Simulation summary

Co-Ni-Al compound Co3NiAl4 (Im-3m) by DFT (LDA) (remark: doubtful) → volume 11.1 Å^3/atom
TiWC (P3m1), neutral Ti vacancy, 27-atom cell, from the pure elements by DFT-PBE → E_f 5.02 eV
zirconium titanium nitride (ZrTi4N5) (I4/m) by PET-OMat-S (machine-learned potential) (remark: without LO-TO splitting) → maximum zone-center phonon frequency (no LO-TO splitting) 591 cm^-1
PtPdSi2 (Pmc21) by DFT-PBE (remark: without LO-TO splitting) → maximum zone-center phonon frequency (no LO-TO splitting) 380 cm^-1
IrPtSi2 (P21/m), (010) surface, 7.1 Å film by DFT-PBE (remark: doubtful: it includes the strain energy of another functional's geometry) → surface formation energy 1.89 J/m^2
Cs-Au-Sn compound Cs4Au7Sn2 (R-3m), In_{Au} (6-fold site), 1/14 substitution by DFT-PBEsol → a 6.907 Å, c-axis lattice parameter 29.35 Å, average distance from the dopant site to its 6 nearest neighbors 2.814 Å, atomic volume change ΔΩ/Ω_0 1.737 %
TaNbC (P3m1), neutral O interstitial, 27-atom cell, from the pure elements by DFT (LDA) (remark: doubtful: it includes the strain energy of another functional's geometry) → E_f -3.80 eV
diiron phosphide (Fe2P) (P-62m) by DFT-PBEsol → maximum local spin moment 2.063 Bohr magnetons; vs experimental value: ordered moment = 0.92 μB (single crystal, for Fe, 77 K, polarized neutron diffraction at liquid-nitrogen temperature)
MoTe2, Sb substituting for Te in a sheet, 7.14% Sb by DFT-PBE (remark: doubtful) → vacuum work function 4.84 eV
rocksalt potassium chloride(110) surface, 11.0 Å thin film by DFT-r2SCAN → surface formation energy 0.30 J/m^2; vs experimental value: KCl (Fm-3m): mean surface energy = 0.11 J/m² (298 K)
Fe2SbAsS2(010) surface (Pc), 5.8 Å thin film by DFT (LDA) (remark: doubtful) → ionization potential (IP) 4.86 eV
magnesium cobalt oxide (MgCoO2) (Pc), neutral Vac_{Mg}, 32-site supercell, all Δμ = 0 relative to the elemental phases by DFT-r2SCAN (remark: doubtful: it includes the strain energy of another functional's geometry) → E_f 5.36 eV
iron nickel boride (FeNiB) (Ima2) by DFT-PBEsol → a 4.184 Å, lattice constant b 4.994 Å, c-axis lattice parameter 4.963 Å, density 8.028 g cm⁻³, mean nearest-neighbour distance 2.112 Å, smallest interatomic separation 2.092 Å
calcite-type aluminum orthoborate by DFT-PBEsol → frequency of the highest optical mode at Γ in the computed cell 1251 cm^-1
BiSbTe3 (R3m) by PBE+D3(BJ) → volume 32.3 Å^3/atom
titanium tantalum oxide (TiTaO4) (Pmn21) by DFT-PBE → net magnetization 0.07 μ_B/atom